At the PBEsol level, the LiTiSi2O6 clinopyroxene(001) surface in C2/c (slab thickness = 7.4 Å) shows a magnetic moment of 0.03 μB per atom.

At the HSE06 level, titanium-site niobium (next to 6 Ge, 4 Si, 2 Ti and 2 W) in Ti3WGe4Si4 in P2 (1 out of 6) shows a density of states within about 0.4 eV of the Fermi level of 0.314 states/eV per atom.

According to HISS, the (001) facet of Ti-Pd compound TiPd2 in I4/mmm (slab thickness = 12.9 Å) (remark: doubtful: it includes the strain energy of another functional's geometry) has a surface energy of 1.81 J/m².

At the PBEsol level, tin-site aluminum in palladium gold tin antimonide Pd2AuSnSb in P3m1 (1 out of 6) shows a substitution energy of -0.71 eV.

According to PBEsol, the low-cristobalite beryllium fluoride(001) surface (slab thickness = 9.9 Å) has an ionization energy of 9.40 eV.

At the r2SCAN level, CaCuSn in P4/nmm shows a calculated band gap of 0.00 eV.

According to HSE06, a neutral H interstitial in LiBaInCl6 in P312 (27-atom cell) has a largest shift of a host atom of 0.914 Å.

According to SG4, the (10-10) facet of Cu-In compound Cu5In in P-62m (slab thickness = 11.9 Å) has a work function of 4.40 eV.

At the PBEsol level, neutral antisite gold on the lanthanum sublattice (next to 7 Pt) in La-Pt-Au compound La4Pt3Au in Pmm2 (periodic cell with 32 atoms) shows a density of states within about 0.4 eV of the Fermi level of 0.701 states/eV per atom.

According to PBEsol, ordered Rb0.5K0.5C in Pnma has a formation energy of 0.32 eV per atom.

At the LDA level, a neutral sodium-site vacancy in ordered Rb0.5Na0.5MgP in P4mm (periodic cell with 24 atoms) (remark: doubtful: the moment doesn't fit the electron count, so bands are partly filled on this k-mesh) shows a net spin moment of the cell of 0.610 μB and a largest spin moment on one atom of 0.104 μB.

At the r2SCAN level, the (100) facet of Ca-Sc-Pt-Al compound CaScPt2Al in I-4m2 (slab thickness = 8.3 Å) shows a work function of 3.40 eV.

According to HSE06, the (100) facet of potassium lithium scandium chloride K2LiScCl6 in I4/m (slab thickness = 6.9 Å) has an electron affinity of 1.75 eV.

According to PBEsol+DMFT, MgTi2O4 in R3m has a largest lasting moment of a d shell in the paramagnet of 0.349 μB and a largest instantaneous moment of a d shell of 1.361 μB.

According to rMS-RPBEl, a (110) slab of Sc-Au-Zn-Al compound ScAuZnAl (roughly 9 Å in thickness, outermost Zn sites occupied by Hg) has a density of states within about 0.2 eV of the Fermi level of 0.379 states/eV per atom.

At the HSEsol level, the monoclinic sodium antimony disulfide(001) surface (slab thickness = 14.2 Å) shows a calculated smallest direct gap of 1.314 eV. Experiment gives NaSbS2 (alloy, Fm-3m) a smallest direct gap of 2.0 eV (film, optical absorption).

At the PET-OMAD-S (machine-learned potential) level, CuSiAsS in R3m shows a lowest optical phonon at the zone centre (negative if imaginary) of 66.01 cm⁻¹.

According to HISS, Hg substituting for Au in Y6AuAg5 in P2/m (1 in 4) has a density of states within about 0.4 eV of the Fermi level of 0.519 states/eV per atom.

According to HSE06, the (11-20) facet of Ba-Ir compound BaIr in P6_3/mmc (slab thickness = 5.3 Å) (remark: doubtful) has a work function of 1.61 eV.

According to PET-OMat-S (machine-learned potential), the La-Zn-Al compound LaZnAl in C2/m has a formation energy of -0.45 eV per atom.

At the r2SCAN level, a neutral cobalt-site vacancy (4-fold site) in zirconium cobalt germanide Zr4Co7Ge6 in Im-3m (34-site supercell, all Δμ = 0 relative to the elemental phases) shows a formation energy of 1.43 eV.

At the r2SCAN+D3(BJ) level, a 2D sheet of ordered Hf0.6Ti0.4Se1.6Te0.4 in Cm (2 ML) shows a cleavage energy of 0.36 J/m².

At the OFR2 level, a neutral interstitial argon atom in titanium nitride Ti3N in P6_322 (periodic cell with 24 atoms) (remark: doubtful: the average over energy may be far from the value at the Fermi level itself, and can even change the other way) shows a density of states within about 0.4 eV of the Fermi level of 0.684 states/eV per atom.

At the r2SCAN+SOC level, a neutral silicon-site vacancy (site 3 of 3) in ordered Sn0.0625Ge0.75Si0.1875 in P3m1 (64-site supercell, all Δμ = 0 relative to the elemental phases) (remark: doubtful: it includes the strain energy of another functional's geometry) shows a formation energy of 2.34 eV.